Calculated properties

We ran DFT (r2SCAN) on dicalcium silicate (space group I-42d, #122) and found that its incompressibility is 97 GPa. In experiments on Ca2SiO4 (P21/c), the bulk modulus is 103 GPa (powder).
We ran r2SCAN+DMFT at 600 K with a fixed double counting on cubic perovskite MoBaO3 (space group Pm-3m, #221) (double counting: fixed, bands: r2scan, kelvin: 600) and found that its share of the density of states projected onto magnetic ions at the poorer gap edge in dynamical mean-field theory (0 if there is no gap or a wide band sets it) is 0.00 %.